compound, space group, case, method, remark, volume per atom [A^3/atom], measured
Ti6SeO5, P-62m, -2% biaxial strain in the (10-10) plane, GFN1-xTB (tight binding), -, 11.3, -
TiTe2, P63/mmc, -, rVV10, -, 28.0, TiTe2 (P-3m1): volume = 26.76 Å³/atom (diffraction)
Hf3TiCN3, Pm-3m, -, MACE-MPA-0 (machine-learned potential), -, 11.3, -
L10 NiMn, -, -, HSE06, doubtful: it relaxed to a cell whose proportions differ from the given one's by over 8%, 12.9, volume = 11.89 Å³/atom (diffraction)
Zn4Se2STe, Pm, -, HSE06, -, 23.7, -
rhombohedral perovskite AlLaO3, -, -, PET-MAD-S 1.6 (machine-learned potential), -, 10.8, volume = 11.05 Å³/atom (diffraction)
AuCaP, Cmcm, -, PBEsol, -, 20.2, AuCaP (P63/mmc): volume = 20.47 Å³/atom (diffraction)
NiCoGe2, Pmc21, -, r2SCAN, -, 13.1, -
PbSnSr4O8, C2/m, -, r2SCAN, -, 15.5, -
CuPd2Hf, I4/mmm, -, PET-OMat-S (machine-learned potential), -, 15.5, -
AlInTe3, P21/m, -, HSE06+D3, -, 35.4, -
GaCaPO, P3m1, -, TM, -, 17.7, -
ZnSn2Pb2Te5, P3m1, -, r2SCAN, -, 33.5, -
AlInN2, Pmn21, uniaxial [010] strain of -1.6%, r2SCAN, -, 12.7, -
MoW3S4O4, Pm, uniaxial [100] strain of -3%, optB88-vdW, -, 14.7, -
ScBi3Se4Cl4, Cm, -, MACE-MPA-0+D3(BJ) (machine-learned potential), -, 28.5, -